EuYAl2O6 in Pmc21 | DFT (PBE) | volume 10.6 Å3/atom
V₃ReOs₄Si in R-3 | DFT (r2SCAN) | volume 13.5 Å3/atom
RbSbAsF₇ in P2₁ | r2SCAN+D3 | volume 17.8 Å3/atom
Tl₂Cd₃Te₄ in P4₂/nnm | r2SCAN+rVV10 | volume 33.0 Å3/atom
Lu₂NiCd in Fm-3m | DFT (PBE) | volume 21.4 Å3/atom
BaTbAgS₃ in C2/m | DFT (r2SCAN) | volume 24.9 Å3/atom
CeRuCu in P4/nmm | DFT (r2SCAN) | volume 17.7 Å3/atom
Ba₂HfSiO₆ in Fm-3m | hybrid DFT (HSE06) | volume 12.3 Å3/atom
LiSrVO₄ in I-4 | DFT (r2SCAN) | volume 13.7 Å3/atom
monoclinic Cu2SiS3 in Cc, no spin | DFT (r2SCAN) | volume 17.4 Å3/atom
Na₂Pd₂In₃ in P-3m1, NM calculation | r2SCAN+rVV10 | volume 24.1 Å3/atom
Y₂TaReN₆ in C2 | DFT (r2SCAN) | volume 15.4 Å3/atom
Mn₄CoCuGa₂ in Pmn2₁ | DFT (r2SCAN) | volume 13.5 Å3/atom
Na₂BeCoO₄ in Pc | DFT (r2SCAN) | volume 11.6 Å3/atom
YAlO₃ in Imma | DFT (r2SCAN) | volume 10.1 Å3/atom; vs observed: YAlO3 (P63/mmc): volume = 12.34 Å³/atom (diffraction)
Mg₃Ru₄Sb₃ in I4/mmm | DFT (r2SCAN) | volume 17.9 Å3/atom
Sc₂As in P4/nmm | DFT (PBE) | volume 20.0 Å3/atom
Mg₂RuSn in F-43m | DFT (r2SCAN) | volume 17.4 Å3/atom
Cu2RhO3 in C2/m | DFT (r2SCAN) | volume 11.4 Å3/atom
V₂SbI in P-6m2 | DFT (r2SCAN) | volume 24.1 Å3/atom
Y₂Pt₃Si in P-1, NM calculation | DFT (r2SCAN) | volume 19.3 Å3/atom
Y₂RuRh in Fm-3m | DFT (r2SCAN) | volume 19.7 Å3/atom
MgMn2P2 in I4/mmm | DFT (r2SCAN) | volume 13.5 Å3/atom
Li8MgGe in P4/m | DFT (PBE) | volume 18.0 Å3/atom
NiVF₆ in R-3 | r2SCAN+rVV10 | volume 11.4 Å3/atom
BaP₂N₄ in P6₃22 | DFT (r2SCAN) | volume 13.2 Å3/atom
La3LuS6 in P21/c, no spin | DFT (r2SCAN) | volume 26.2 Å3/atom
C40 TiSi₂ | DFT (r2SCAN) | volume 14.0 Å3/atom; vs observed: TiSi2 (Fddd): volume = 14.14 Å³/atom (diffraction)
BeIn₂S₄ in Pc, NM calculation | DFT (r2SCAN) | volume 22.5 Å3/atom
Cs₂PbCl₂F₄ in I4/mmm | r2SCAN+rVV10 | volume 23.3 Å3/atom
BaGaSn in P-6m2 | DFT (r2SCAN) | volume 31.8 Å3/atom
HgTe in R-3m | r2SCAN+D4 | volume 35.3 Å3/atom; vs observed: HgTe (F-43m): volume = 34.01 Å³/atom (diffraction)